Calculated properties

ilmenite-type nickel titanate by r²SCAN+U (remark: with HSE06's ε∞) => top Γ-point phonon frequency ν_max with the long-range dipole-dipole (LO-TO) correction 788 cm-1
B2 cobalt aluminide [Pm-3m, cubic] by LDA => volume 11 Å³/atom
CaSiN2 [Pbca] by HSE06 => lattice parameter along the a axis 5.112 angstrom, b-axis length 10.180 angstrom, cell length c 14.782 angstrom; vs expt.: a = 5.123, b = 10.207, c = 14.823 Å (150 K, diffraction, on the paper's own axes)
A15 Nb3Sn [Pm-3n] by rev-vdW-DF2 => volume 18 Å³/atom; vs expt.: volume 18.64 Å³/atom (diffraction)
B2 GdRh by HSEsol => lattice parameter along the a axis 3.418 angstrom; vs expt.: a = 3.442 Å (CsCl type)
strontium nitrate [Pa-3, cubic] by BLYP => lattice parameter along the a axis 8.030 angstrom; vs expt.: a = 7.826 Å (cubic)
tetragonal TiRh by B3LYP => lattice parameter along the a axis 2.954 angstrom, cell length c 3.464 angstrom; vs expt.: a = 4.173 Å (CuAu type)
FeCr2O4 [Fd-3m] by B3LYP => site-resolved spin magnetic moment of Fe 3.32 Bohr magnetons, site-resolved spin magnetic moment of Cr 2.47 Bohr magnetons